| Formula | Space group | System | Theory | Remark | Result | experiment |
|---|---|---|---|---|---|---|
| ZnCr2O4 | I41/amd | +2.25% biaxial strain in the (001) plane | LDA+U | - | largest local spin magnetic moment μ_spin 2.442 Bohr magnetons | - |
| CHfNV | P4/mmm | on the lattice of TiHfCN | DFT-PBE | doubtful | largest local spin magnetic moment μ_spin 0.352 Bohr magnetons | - |
| Ba3Ti4V2O15 | C2 | - | DFT-r2SCAN | - | largest local spin magnetic moment μ_spin 1.000 Bohr magnetons | - |
| chromium sulfide bromide (CrSBr) | Pmmn | spins ferromagnetic | DFT-HSE06 | - | largest local spin magnetic moment μ_spin 3.047 Bohr magnetons | CrSBr (orthorhombic FeOCl-type, Pmmn): ordered moment 3.09 μB (for Cr, 1.8 K, neutron powder diffraction) |
| LiTi2Mn6O13 | R-3 | - | PBE+U | - | largest local spin magnetic moment μ_spin 4.080 Bohr magnetons | - |
| copper(II) fluoride (CuF₂) | - | two-dimensional structure, on the lattice of AgF2 | DFT-r2SCAN | - | largest local spin magnetic moment μ_spin 0.752 Bohr magnetons | - |
| Zn₂Cr₂MnO₈ (zinc chromium manganese oxide) | P2₁/c | - | PBE+U | - | largest local spin magnetic moment μ_spin 4.560 Bohr magnetons | - |
| VSnS₄ (vanadium tin sulfide) | P3m1 | +1% biaxial strain in the (0001) plane, other dimensions held | PBE+D3(BJ) | - | largest local spin magnetic moment μ_spin 1.126 Bohr magnetons; strain-induced change in total energy 1.813 meV per atom; average in-plane stress (tensile positive) 1.587 GPa | - |
| tetragonal perovskite potassium chromium trifluoride | - | - | DFT-r2SCAN | - | largest local spin magnetic moment μ_spin 3.245 Bohr magnetons | KCrF3 (monoclinic perovskite (I112/m), C2/m): ordered moment 3.34 μB (for Cr, 10 K, neutron powder diffraction) |
| Rb3CrBr6 | I4/mmm | - | DFT-PBE | - | largest local spin magnetic moment μ_spin 2.731 Bohr magnetons | - |
| Ti₃VO₈ (titanium vanadium oxide) | Cm | -1% biaxial strain in the (001) plane | DFT-PBEsol | - | largest local spin magnetic moment μ_spin 0.605 Bohr magnetons; strain-induced change in total energy 2.593 meV per atom; average in-plane stress (tensile positive) -3.440 GPa | - |
| Ba₃FO₄V | I4/mcm | - | DFT-r2SCAN | - | largest local spin magnetic moment μ_spin 1.730 Bohr magnetons | - |
| HgMnTe₂ (mercury manganese telluride) | P4̄m2 | - | DFT-PBE | not the ground state | largest local spin magnetic moment μ_spin 4.243 Bohr magnetons | - |
| MnO₁₀P₂V₂ | Fdd2 | - | PBE+U | - | largest local spin magnetic moment μ_spin 4.700 Bohr magnetons | - |
| GdCuAl2 | R-3m | - | PBE+U | - | largest local spin magnetic moment μ_spin 7.060 Bohr magnetons | - |
| LaCeBr6 | P-6 | - | PBE+D3 | - | largest local spin magnetic moment μ_spin 0.957 Bohr magnetons | - |
| Mo₂Ni₃P (molybdenum nickel phosphide) | P6₃/mmc | - | DFT-PBE | - | largest local spin magnetic moment μ_spin 0.120 Bohr magnetons | - |
| K₃MnF₆ (potassium manganese fluoride) | P1̄ | - | DFT-r2SCAN | - | largest local spin magnetic moment μ_spin 3.740 Bohr magnetons | - |
| L12 Co₃Ti | Pm3̄m | at 16 GPa | PW91 | doubtful | largest local spin magnetic moment μ_spin 0.158 Bohr magnetons | - |
| chromium germanium telluride (CrGeTe₃) | - | two-dimensional structure, +2.4% biaxial strain in its plane | DFT-PBE | - | largest local spin magnetic moment μ_spin 3.009 Bohr magnetons | - |
| ferroåkermanite (Ca₂FeO₇Si₂) | - | - | PBE+U | - | largest local spin magnetic moment μ_spin 3.710 Bohr magnetons | - |
| FeMnO₆P₂ | R3 | -1.5% biaxial strain in the (0001) plane | DFT-PBE | - | largest local spin magnetic moment μ_spin 3.896 Bohr magnetons; strain-induced change in total energy 2.036 meV per atom; average in-plane stress (tensile positive) -1.382 GPa | - |
| Cl₂H₄MnO₂ | C2/m | - | DFT-PBEsol | - | largest local spin magnetic moment μ_spin 4.111 Bohr magnetons | - |
| Cr₃O₁₉P₅Rb | Cm | - | DFT-r2SCAN | - | largest local spin magnetic moment μ_spin 2.390 Bohr magnetons | - |